First-principles data

Compound  Symmetry  Case  Functional  Result  expt.
orthorhombic Al3Ni  Pnma, #62  As replacing Al (As_Al) (3-fold site), 1 out of 24  HISS  electronic density of states near the Fermi level (within about 0.4 eV) 0.211 states/eV per atom  -
tetragonal Ga2AgNb  P4/mmm, #123  -  SOGGA  electronic density of states near the Fermi level (within about 0.4 eV) 0.334 states/eV per atom  -
tetragonal AlAgAu2Te4  I-42m, #121  Bi replacing Au (Bi_Au), 1 out of 8  r2SCAN+rVV10  electronic density of states near the Fermi level (within about 0.4 eV) 0.484 states/eV per atom  -
hexagonal ZnMgSr  P-6m2, #187  Al replacing Zn (Al_Zn), 1 out of 12  r²SCAN  electronic density of states near the Fermi level (within about 0.4 eV) 0.705 states/eV per atom  -
Zr2Ir3Ni3  Pmmm  Fe substituting for Ir (site 3 of 3), 8.33% Fe  r²SCAN  electronic density of states near the Fermi level (within about 0.4 eV) 0.554 states/eV per atom; spin polarization near E_F -21.59 %; net spin magnetization integrated over the cell 8.578 μ_B; maximum local spin moment 2.796 μ_B  -
Sc3SiC  Pm-3m  In substituting for Si, 12.5% In  MGGAC  electronic density of states near the Fermi level (within about 0.4 eV) 0.392 states/eV per atom  -
triclinic ZrHf2Se4  P1, #1  -  GGA-PBEsol  electronic density of states near the Fermi level (within about 0.4 eV) 0.482 states/eV per atom; Zr3Se4–Hf3Se4 mixing energy (C2/m endmembers as reference) -5.445 meV per atom  -
tetragonal Ga2CuIr2MnTi2  P-4m2, #115  -  HSE06  electronic density of states near the Fermi level (within about 0.4 eV) 0.242 states/eV per atom  -
rhombohedral Mo2W3Nb2  R-3m, #166  neutral W-on-Mo antisite (W_Mo), simulation box of 28 atoms  r2SCAN+SOC  electronic density of states near the Fermi level (within about 0.4 eV) 0.438 states/eV per atom  -
tetragonal AuK2Br4  P4/mmm, #123  Ca replacing K (Ca_K), 1 out of 8  r²SCAN  electronic density of states near the Fermi level (within about 0.4 eV) 0.279 states/eV per atom  -
tetragonal Al2AgTi  P4mm, #99  neutral Al vacancy (V_Al) (next to 8 Al and 4 Ti), simulation box of 32 atoms  HISS  electronic density of states near the Fermi level (within about 0.4 eV) 0.443 states/eV per atom  -
tetragonal RhNb4Ti4  I4/mmm, #139  -  BLYP  electronic density of states near the Fermi level (within about 0.4 eV) 1.377 states/eV per atom  -
UBi  Fm-3m  -  LDA  electronic density of states near the Fermi level (within about 0.4 eV) 3.657 states/eV per atom; spin polarization near E_F 84.75 %; maximum local spin moment 2.308 μ_B  ordered moment = 3 μB (for U)
tetragonal CoLaC  P4_2/mmc, #131  neutral C self-interstitial (C_i), simulation box of 24 atoms  GGA-PBEsol  electronic density of states near the Fermi level (within about 0.4 eV) 0.623 states/eV per atom  -
LaPdAl11  P-1  neutral O interstitial, 26-atom cell  HSE06  electronic density of states near the Fermi level (within about 0.4 eV) 0.321 states/eV per atom  -
NbSe2  P63/mmc  Ir substituting for Nb (site 2 of 2), 1 in 12  HSE12  electronic density of states near the Fermi level (within about 0.4 eV) 0.458 states/eV per atom  -